DFT results

| crystal | symmetry | system | theory | remark | result | experiment |
|---|---|---|---|---|---|---|
| ordered KAlSe1.5S0.5 | Pm | lattice fixed to that of Rb2Al2Se3S | DFT-PBEsol | - | computed band gap 2.57 eV | - |
| Ag2 Au5 Mg1 | I4/mmm | - | PET-OMAD-S (machine-learned potential) | - | K0 129 GPa | - |
| Cd1 Pb2 Se1 Te2 | I4/mmm | - | DFT-PBEsol | without LO-TO splitting | highest-frequency Γ mode without LO–TO splitting 160 cm-1 | - |
| Mn2 N3 Sr1 | Cmcm | (010) in-plane biaxial strain of -2.25%, no out-of-plane cell relaxation | DFT-PBEsol | - | average DOS within approximately ±0.4 eV of the Fermi level 0.613 states/eV per atom; E(ε) − E(0) 11.76 meV/atom; average in-plane stress (tensile positive) -5.532 GPa | - |
| O3 Y2 Zr1 | P-3m1 | - | mBEEF | - | average DOS within approximately ±0.2 eV of the Fermi level 0.368 states/eV per atom | - |
| TiSi2-type TiGe2 | - | +1% [100] uniaxial strain | HISS+SOC | - | computed band gap 0.00 eV | unstrained TiGe2 (Fddd): band gap 0 eV (metallic, no gap) |
| Bi1 Ni1 Pt6 | P4/mmm | - | DFT-r2SCAN | doubtful: the run may have ended in a false, metastable or unconverged electronic or spin state | total magnetic moment per atom 0.27 Bohr magnetons per atom | - |
| ordered Mg0.2Cd0.4Hg0.4Se | I-4m2 | (001) plane strained biaxially by +0.8% | DFT-r2SCAN | - | E(ε) − E(0) 0.413 meV/atom; average in-plane stress (tensile positive) 0.316 GPa | - |
| SnInBiTe4 | - | sheet, +2% uniaxial strain along a shortest lattice vector | HSEsol | doubtful | E_vac − E_VBM 5.06 eV | - |
| Cu2 F6 Rh1 | R-3 | - | r2SCAN+D3(BJ) | - | lowest q = 0 optical phonon frequency ν_opt (minus sign if imaginary) -889.5 cm-1 | - |
| Ag1 Ni2 Sb1 | P4/mmm | - | DFT-HSE06 | without LO-TO splitting | highest-frequency Γ mode without LO–TO splitting 215 cm-1 | - |
| In2 Se1 | P-3m1 | - | DFT-HSE06 | doubtful: it includes the strain energy of another functional's geometry | energy relative to the Pnnm phase -44.05 meV/atom | - |
| Cr2 Fe1 O8 Sr1 | P-3m1 | +2% [11-20] uniaxial strain | DFT-r2SCAN | - | mean atomic volume 14.3 Å3/atom | - |
| Pb1 S2 Sn1 | Amm2 | (001) plane strained biaxially by -1% | TASK | - | hole effective mass (harmonic mean over directions) 0.230 m₀ | - |
| Cl6 K1 Mn1 Na1 | C2 | spin-parallel state | PBEsol+U | - | highest spin magnetic moment among all atomic sites 3.387 Bohr magnetons | - |
| Co4Pt5Cd | P4/mmm | on the lattice of Co4Pt5Zn | DFT-PBEsol | - | total magnetic moment per atom 0.88 Bohr magnetons per atom | - |
| Ag1 Se8 W6 | R-3 | - | DFT-r2SCAN | - | crystal density 9.657 g/cm^3; mean NN distance 2.555 angstrom; lattice parameter along the a axis 9.830 angstrom; c 11.36 angstrom; ⟨dNN⟩ (W site, 9-fold coordination) 2.649 angstrom | - |
| Ag1 I1 Ni2 O6 | R3 | - | PET-OMat-S (machine-learned potential) | not the ground state | K0 119 GPa | - |
| C20H8S2 | P21/c | under 1.5 GPa | PET-OMAD-S+D3(BJ) (machine-learned potential) | - | mean atomic volume 9.3 Å3/atom | C20H8S2 (P21/c) at ambient pressure: volume 10.75 Å³/atom (173 K, diffraction) |
| Pb4CdSe3Te2 | R-3m | - | GFN1-xTB (tight binding) | - | lowest q = 0 optical phonon frequency ν_opt (minus sign if imaginary) 40.13 cm-1 | - |
| L12 CrPd3 | - | - | DFT-PBEsol | - | mean atomic volume 14.2 Å3/atom | - |
| Al3 Co2 Pt1 | P4/mmm | - | rev-vdW-DF2 | - | elastic modulus C33 243.6 GPa; elastic modulus C44 104.5 GPa; ν_VRH 0.283; isotropic aggregate VP 6.008 km/s; aggregate shear-wave velocity VS 3.305 km/s; ΘD (elastic) 472.9 K | - |
| Cl1 Cr1 S1 | P3m1 | under 6 GPa | HLE17 | - | highest spin magnetic moment among all atomic sites 3.312 Bohr magnetons | - |
| K1 O1 Tl1 | C2/m | -0.8% [100] uniaxial strain | vdW-DF | - | hole effective mass (harmonic mean over directions) 2.054 m₀; E(ε) − E(0) 0.136 meV/atom; stress along the uniaxial loading direction (positive for tension) -0.208 GPa | - |